tetragonal IrSrBaO4 (I4mm, no. 107), ε_[100] = -3%, uniaxial | GGA-PBE | volume 15 Å³ per atom
Ge2TeS (P4/mmm) | GGA-PBEsol | volume 23 Å³ per atom
AgHgAsS3 (Cc), -1% biaxial strain in the (001) plane | HSE06@PBE | calculated band gap 2.0 eV [measured: unstrained AgHgAsS3 (Cc): band gap = 1.9 eV (powder)]
cubic perovskite lead(II) titanate | GGA-PBEsol | density 8.333 g/cm³ | mean distance to the nearest neighbour 2.124 Å | lattice constant a 3.923 Å | mean distance from the Ti site to its 6 nearest neighbours 1.962 Å [measured: a = 3.97 Å (cubic); PbTiO3 (macedonite, tetragonal, P4mm): density = 7.82 g/cm³ (natural mineral)]
trigonal ZnCdSSe (P3m1, no. 156) | GGA-PBEsol | lowest optical phonon at the zone centre (negative if imaginary) 44.46 cm⁻¹
WMoO6 (P4/n), -1.2% biaxial strain in the (001) plane | GGA-PBEsol | volume 13 Å³ per atom
Heusler Ru2AlTi | DFT-LDA (remark: without LO-TO splitting) | top optical phonon 339 cm⁻¹
2H-carborundum (P63mc, no. 186), wurtzite-type initial configuration | GGA-PBEsol (remark: doubtful: it includes the strain energy of another functional's geometry) | energy of formation -0.3 eV per atom [measured: SiC (cubic, F-43m): formation enthalpy = -65 kJ/mol]
CuS (C2/c) | GGA-PBEsol | density of states within about 0.2 eV of the Fermi level 0.371 states/eV per atom | energy relative to the P42/mmc structure -18.48 meV/atom
monoclinic Bi4Ni3 (C2/m, no. 12), (001) biaxial strain, ε = +3% | GGA-PBE | volume 22 Å³ per atom
trigonal tellurium | PET-OMat-S (machine-learned potential) (remark: without LO-TO splitting) | top optical phonon 134 cm⁻¹ [measured: highest zone-centre phonon = 140 cm⁻¹ (trigonal, 300 K, Raman scattering)]
CdZn2O3 (P63mc) | PBE0@PBE | calculated smallest direct gap 2.355 eV
monoclinic Mn3TiNa2O8 (Cc, no. 9) | r²SCAN | net moment 0.8 μB per atom
rhombohedral Bi2AlIn (R3m, no. 160), (0001) biaxial strain, ε = +1.6% | revTPSS | energy relative to the unstrained cell 3.741 meV/atom | mean in-plane stress, positive in tension 1.101 GPa
YScAl2N4 (P2/m) | SevenNet-0 (machine-learned potential) | energy of formation -1.4 eV per atom
monoclinic PbSn2Si (P21/m, no. 11) | r²SCAN | density of states within about 0.2 eV of the Fermi level 0.070 states/eV per atom
rhombohedral GaScN2 (R-3m, no. 166), (10-10) biaxial strain, ε = -0.5% | GGA-PBE | strain normal to the (10-10) plane 0.397 %
tetragonal YNbO4 (yttrium orthoniobate) (I-4m2, no. 119), ε_[110] = -1%, uniaxial | GGA-PBEsol (remark: doubtful) | mean electron mass 0.46 electron masses
triclinic CrTiMgO5 (P-1, no. 2) | PBE+U | largest spin moment on one atom 2.060 μB
monoclinic Sn2Cu2AgPd3 (Pm, no. 6) | MACE-MPA-0 (machine-learned potential) | volume 16 Å³ per atom
monoclinic PbSrRb2Br6 (P21/c, no. 14), ε_[100] = -1.2%, uniaxial | PET-OMat-S (machine-learned potential) | energy relative to the unstrained cell 0.418 meV/atom | uniaxial stress, positive in tension -0.279 GPa
cubic SnAuMgAg (F-43m, no. 216) | SevenNet-0 (machine-learned potential) | volume 20 Å³ per atom
tetragonal Nb2Zr2SrBa3O12 (I4mm, no. 107) | GGA-PBEsol | lattice constant a 5.818 Å | lattice constant c 16.46 Å | density 6.317 g/cm³ | mean distance to the nearest neighbour 2.208 Å | shortest distance from Ba to its first shell of neighbours 2.885 Å | longest distance from Ba to its first shell of neighbours 2.973 Å
tetragonal AgGaO2 (silver gallate) (P4/mmm, no. 123) | DFT-LDA | volume 12 Å³ per atom [measured: AgGaO2 (Pna21): volume = 13.59 Å³/atom (293 K, diffraction)]
YCrO3 (R3c) | SevenNet-0 (machine-learned potential) | shear modulus (Hill average) 64.45 GPa | Young's modulus (Hill average) 167.0 GPa | Poisson's ratio (Hill average) 0.295 | longitudinal speed of sound in a polycrystal 6.404 km/s | transverse speed of sound in a polycrystal 3.451 km/s | elastic Debye temperature 506.8 K
monoclinic CrTaP8 (C2, no. 5) | GGA-PBEsol | lattice constant a 5.266 Å | lattice constant b 11.01 Å | lattice constant c 5.806 Å | density 5.068 g/cm³ | mean distance to the nearest neighbour 2.232 Å | β of the conventional cell 110.7 °
BaSrTi2O6 (I4mm), -1.2% biaxial strain in the (001) plane | GGA-PBEsol | volume 12 Å³ per atom
tetragonal In2PAs (P-4m2, no. 115), (001) biaxial strain, ε = +2% | DFT-LDA | energy relative to the unstrained cell 4.947 meV/atom | mean in-plane stress, positive in tension 1.510 GPa
tetragonal In2ZnSiO6 (P4/mmm, no. 123) | r²SCAN | density of states within about 0.2 eV of the Fermi level 0.114 states/eV per atom
hexagonal Ga3Hf5 (P63/mcm, no. 193), (0001) biaxial strain, ε = +1.2% | GGA-PBE | density of states within about 0.4 eV of the Fermi level 0.724 states/eV per atom
rhombohedral Cd2SSe (R3m, no. 160) | SevenNet-l3i5+D3(BJ) (machine-learned potential) | lowest optical phonon at the zone centre (negative if imaginary) 33.29 cm⁻¹
rock salt indium monoantimonide | r²SCAN | lattice constant a 6.091 Å | density 6.955 g/cm³ | mean distance to the nearest neighbour 3.045 Å | shortest distance from In to another atom 3.045 Å [measured: InSb (F-43m): density = 5.775 g/cm³ (298 K)]